Simulation summary

Compound  Symmetry  Functional  Remark  Formation energy [eV atom⁻¹]  lab value
β-Si3N4  -  DFT (r2SCAN)  doubtful: it includes the strain energy of another functional's geometry  -1.33  formation enthalpy = -828 kJ/mol (powder, 298.15 K, fluorine combustion calorimetry)
hafnium zirconium titanium nitride (HfZrTi2N4)  I4/mmm  DFT-PBEsol  -  -1.91  -
monoclinic Cu2GeS3  Cc  PET-OMAD-S (machine-learned potential)  -  -0.37  formation enthalpy = -213.7 kJ/mol (298 K, EMF with Cu4RbCl3I2 solid electrolyte)
intermetallic Ti2CuAl  Pmmm  DFT-PBE  -  -0.23  -